Calculated properties

Ba2HF3 [R3m] | PET-MAD-S 1.6 (machine-learned potential) | VRH shear modulus G: 27.19 GPa | VRH Young's modulus: 69.40 GPa | c11: 89.80 GPa | c12: 33.90 GPa | c13: 31.23 GPa | c33: 92.28 GPa
Zn3Cd2S3Se2 [R3m] | Stillinger-Weber (force field) | VRH shear modulus G: 36.64 GPa | VRH Young's modulus: 94.19 GPa | c11: 122.1 GPa | c12: 46.77 GPa | c13: 46.68 GPa | c33: 134.7 GPa
MgSiO3 [C2/m] | rigid-ion Morse (force field) | VRH shear modulus G: 81.16 GPa | VRH Young's modulus: 205.1 GPa | Poisson's ratio from the Hill-averaged bulk and shear moduli: 0.264 | v_L (polycrystal): 8.776 km/s | transverse wave speed c_T in a polycrystalline solid: 4.972 km/s | Debye temperature from elastic wave velocities: 760.1 K [experiment: MgSiO3 (Pbca): Poisson's ratio = 0.215 (295 K, Voigt-Reuss-Hill average of measured elastic constants), Debye temperature = 732 K (single crystal, from elastic constants, mean sound speed from measured single-crystal elastic constants); MgSiO3 (bridgmanite, Pnma): shear modulus = 184.2 GPa; MgSiO3 (perovskite, Pnma): longitudinal speed of sound = 10.94 km/s (298 K, isotropic average), transverse speed of sound = 6.69 km/s (298 K, isotropic average); MgSiO3 (phase not stated): Young's modulus = 90 GPa (ceramic)]
zinc-blende silver iodide | GFN1-xTB (tight binding) | VRH shear modulus G: 9.37 GPa | VRH Young's modulus: 26.16 GPa | c11: 49.88 GPa | c12: 37.88 GPa | c44: 12.63 GPa | Γ-point frequency of the computational cell's topmost phonon branch: 148.9 cm^-1 [experiment: AgI (β, P63mc): shear modulus = 4.4 GPa, Young's modulus = 12 GPa]
ZrSnS4 (zirconium tin sulfide) [Imma] | PET-OMAD-S (machine-learned potential) | VRH shear modulus G: 26.92 GPa | VRH Young's modulus: 66.37 GPa | Poisson's ratio from the Hill-averaged bulk and shear moduli: 0.233 | v_L (polycrystal): 4.350 km/s | transverse wave speed c_T in a polycrystalline solid: 2.568 km/s | Debye temperature from elastic wave velocities: 298.2 K
zinc-blende silicon carbide | r2SCAN | VRH shear modulus G: 204.5 GPa | VRH Young's modulus: 471.8 GPa | c11: 414.3 GPa | c12: 133.4 GPa | c44: 263.1 GPa | Poisson's ratio from the Hill-averaged bulk and shear moduli: 0.154 [experiment: shear modulus = 192 GPa (zinc blende (3C, beta), quoted earlier experiment), Young's modulus = 430 GPa (β, cubic), C11 = 390 GPa (cubic), C12 = 132 GPa (give or take 10), C44 = 251 GPa (3C, Brillouin spectroscopy), Poisson's ratio = 0.21 (beta, polycrystal, 298 K, CVD)]
zinc-blende SiGe [F-43m] | PBEsol | VRH shear modulus G: 56.30 GPa | VRH Young's modulus: 137.3 GPa | c11: 137.8 GPa | c12: 53.64 GPa | c44: 68.41 GPa | Poisson's ratio from the Hill-averaged bulk and shear moduli: 0.220
NaLiH4O2Cl2 [Cmcm] | PBE | VRH shear modulus G: 11.50 GPa | VRH Young's modulus: 29.17 GPa | Γ-point frequency of the computational cell's topmost phonon branch: 3396 cm^-1 | Poisson's ratio from the Hill-averaged bulk and shear moduli: 0.268 | v_L (polycrystal): 4.582 km/s | transverse wave speed c_T in a polycrystalline solid: 2.579 km/s
LuYPCl [R3m] | PET-OMAD-S (machine-learned potential) (remark: doubtful: it relaxed to a cell whose proportions differ from the given one's by over 8%) | VRH shear modulus G: 25.64 GPa | VRH Young's modulus: 65.13 GPa | c11: 91.01 GPa | c12: 22.26 GPa | c13: 32.04 GPa | c33: 70.92 GPa
CuAu-type GaInP2 | PBE | VRH shear modulus G: 39.20 GPa | VRH Young's modulus: 98.40 GPa | mixing energy relative to InP and GaP in the F-43m structure: 25.16 meV per atom | Poisson's ratio from the Hill-averaged bulk and shear moduli: 0.255 | v_L (polycrystal): 5.237 km/s | transverse wave speed c_T in a polycrystalline solid: 3.003 km/s
AlInPAs [Pmm2] | PET-MAD-S 1.6+D3(BJ) (machine-learned potential) | VRH shear modulus G: 34.46 GPa | VRH Young's modulus: 88.56 GPa | Poisson's ratio from the Hill-averaged bulk and shear moduli: 0.285 | v_L (polycrystal): 5.157 km/s | transverse wave speed c_T in a polycrystalline solid: 2.828 km/s | Debye temperature from elastic wave velocities: 326.1 K
ZrVZn intermetallic [Imma] | PET-OMat-S (machine-learned potential) | VRH shear modulus G: 57.44 GPa | VRH Young's modulus: 147.8 GPa | Γ-point frequency of the computational cell's topmost phonon branch: 305.1 cm^-1 | Poisson's ratio from the Hill-averaged bulk and shear moduli: 0.286 | v_L (polycrystal): 5.308 km/s | transverse wave speed c_T in a polycrystalline solid: 2.905 km/s
Sn5Si4C3 [Cm] | MACE-MPA-0 (machine-learned potential) | VRH shear modulus G: 24.49 GPa | VRH Young's modulus: 65.95 GPa | Γ-point frequency of the computational cell's topmost phonon branch: 603.7 cm^-1
Al4BAs4Sb [Cm] | PBEsol | VRH shear modulus G: 41.75 GPa | VRH Young's modulus: 105.5 GPa | Poisson's ratio from the Hill-averaged bulk and shear moduli: 0.263 | Vickers hardness H_V from an empirical formula: 6.305 GPa
AlGa5As5Sb [P3m1] | PET-OMat-S (machine-learned potential) | VRH shear modulus G: 34.34 GPa | VRH Young's modulus: 85.59 GPa | c11: 104.8 GPa | c12: 36.81 GPa | c13: 25.28 GPa | c33: 122.0 GPa
MgCd2Zn3O6 (magnesium cadmium zinc oxide) [P31m] | MACE-MPA-0 (machine-learned potential) | VRH shear modulus G: 29.68 GPa | VRH Young's modulus: 81.47 GPa | Γ-point frequency of the computational cell's topmost phonon branch: 531.8 cm^-1 | mixing energy relative to CdZnO2 and MgZnO2 in the P3m1 structure: -5.048 meV per atom | Poisson's ratio from the Hill-averaged bulk and shear moduli: 0.372 | v_L (polycrystal): 5.184 km/s